Formula & Space group & System & Theory & Remark & Result & experimental value \\
\hline
AgAlSiTe$_2$Se$_2$ & C2, monoclinic & - & WC & doubtful & mean electron effective mass 0.19 electron masses & - \\
Mg$_2$Au & Pnma, orthorhombic & neutral antisite magnesium on the gold sublattice (Mg$_\text{Au}$), 24-atom cell & PBEsol & - & density of states within about 0.4 eV of the Fermi level 0.342 states/eV per atom & - \\
InBi (indium bismuthide) & I4/m, tetragonal & - & LDA & - & volume 29 Å³ per atom & InBi (P4/nmm): volume = 29.88 Å³/atom (diffraction) \\
In$_3$Al$_2$NP$_4$ & Cm, monoclinic & - & r²SCAN & - & volume 21 Å³ per atom & - \\
Hg2SnGeAsP3 & P1 & - & AM05 & doubtful: it includes the strain energy of another functional's geometry & formation energy -0.1 eV per atom & - \\
Pd2Au5Zn & Pbam & neutral Au-on-Pd antisite, 32-atom cell & HSE06 & - & density of states within about 0.4 eV of the Fermi level 0.210 states/eV per atom & - \\
Au4Cu5Zn & C2/m & (100) surface, 13.4 Å film & HSE06 & doubtful: it includes the strain energy of another functional's geometry & surface energy 1.2 J/m² & - \\
In$_3$N$_2$As & P3m1, trigonal & germanium-on-arsenic substitution (Ge$_\text{As}$) (site 2 of 2), 1 in 6 & r²SCAN+D3(BJ)-ATM & doubtful: the moment doesn't fit the electron count, so bands are partly filled on this k-mesh & calculated gap between filled and empty levels 0.000 eV & - \\
TiWCo$_8$Al$_2$ & P3m1, trigonal & neutral antisite cobalt on the aluminum sublattice (Co$_\text{Al}$) (next to 3 Al, 12 Co and 1 Ti), 36-atom cell, from the pure elements & r²SCAN & - & formation energy 0.9 eV & - \\
ScOI (scandium oxyiodide) & C2/m, monoclinic & nanosheet, 1 layer & rVV10 & - & ionization potential 5.8 eV & - \\
Zr$_2$TaS$_6$ & - & nanosheet & HSE06 & - & work function 5.2 eV & - \\
La$_2$PbI$_2$ & P-3m1, trigonal & neutral lead vacancy (V$_\text{Pb}$), 35-atom cell, from the pure elements & rVV10 & doubtful & formation energy 2.6 eV & - \\
Cu$_2$GeS$_3$ (copper germanium sulfide) & Imm2, orthorhombic & silicon-on-copper substitution (Si$_\text{Cu}$), 25% Si & LDA & - & density of states within about 0.4 eV of the Fermi level 0.349 states/eV per atom & - \\
Zr$_2$Ni$_3$Sn$_2$ & R3m, rhombohedral & (11-20) surface, 6.5 Å film & r²SCAN & - & density of states within about 0.2 eV of the Fermi level 0.853 states/eV per atom & - \\
NiCuAl$_2$ & Fm-3m, cubic & - & BLYP & - & density of states within about 0.4 eV of the Fermi level 0.230 states/eV per atom & - \\
AgZnPS$_4$ & I-4, tetragonal & germanium-on-phosphorus substitution (Ge$_\text{P}$), 1 in 5 & mBEEF & doubtful: it includes the strain energy of another functional's geometry & substitution energy 0.8 eV & - \\
RhZn$_7$ & Fm-3m, cubic & neutral zinc vacancy (V$_\text{Zn}$) (next to 2 Rh and 10 Zn), 32-atom cell, Rh-rich & r²SCAN+D3(BJ)-ATM & - & formation energy 0.6 eV & - \\
Fe$_3$Si$_4$ & C2/m, monoclinic & (010) surface, 5.4 Å film & r²SCAN+rVV10 & - & surface energy 2.1 J/m² & - \\
BiRu$_2$AlO$_6$ & R3, rhombohedral & neutral aluminum vacancy (V$_\text{Al}$), 40-atom cell, from the pure elements & PBEsol & doubtful & formation energy 4.9 eV & - \\
Cd3HgZn3Te7 & R3m & Al substituting for Zn (site 1 of 3), 1 in 9 & HSE06 & doubtful: it includes the strain energy of another functional's geometry & substitution energy 1.3 eV & - \\
Ba$_2$Au$_3$Ga$_4$Ge & P-4m2, tetragonal & neutral gold vacancy (V$_\text{Au}$) (4-fold site), 30-atom cell, from the pure elements & PBEsol & - & formation energy 1.0 eV & - \\
Cd$_4$ZnSe$_4$S & P1, triclinic & - & B1WC & doubtful: it includes the strain energy of another functional's geometry & energy of mixing from Cd4ZnS5 and Cd4ZnSe5 in the I-4 structure 1.995 meV/atom & - \\
KIBr2 & R-3m & neutral Br vacancy, 28-atom cell, from the pure elements & r²SCAN & - & formation energy 1.4 eV & - \\
Mo3RbSe3 & P63/m & (10-10) slab, 8.0-Å-thick slab & HSE06 & - & calculated band gap 0.0 eV & - \\
Mg2AuIn & P4/mmm & neutral Au vacancy, 32-atom cell & SOGGA & - & density of states within about 0.4 eV of the Fermi level 0.353 states/eV per atom & - \\
Cs$_2$BiF$_6$ & P-3m1, trigonal & neutral cesium vacancy (V$_\text{Cs}$), 27-atom cell & r²SCAN & - & mean outward shift of the defect site's first shell of neighbours 0.111 Å; largest shift of a host atom 0.153 Å & - \\
KBa$_2$BiO$_5$ & Immm, orthorhombic & (100) surface, 8.6 Å film & vdW-DF2 & - & ionization potential 3.9 eV & - \\
Cu$_7$In & Fm-3m, cubic & iron-on-copper substitution (Fe$_\text{Cu}$) (next to 10 Cu and 2 In), 1 in 28 & HSE06 & doubtful: it includes the strain energy of another functional's geometry & substitution energy 0.6 eV & - \\
La$_2$PtSi$_2$ & C2/m, monoclinic & (010) surface, 8.6 Å film & HSE03 & - & calculated band gap 0.0 eV & - \\
Sc4ZnC2Bi & P-6m2 & (11-20) surface, 6.7 Å film & r²SCAN+rVV10 & - & density of states within about 0.2 eV of the Fermi level 0.335 states/eV per atom & - \\
Cs$_2$I$_3$BrF$_2$ & I4mm, tetragonal & - & HISS & - & calculated band gap 3.1 eV & - \\
Mg$_6$Si$_2$N & Fm-3m, cubic & - & PET-OMat-S (machine-learned potential) & - & volume 17 Å³ per atom & - \\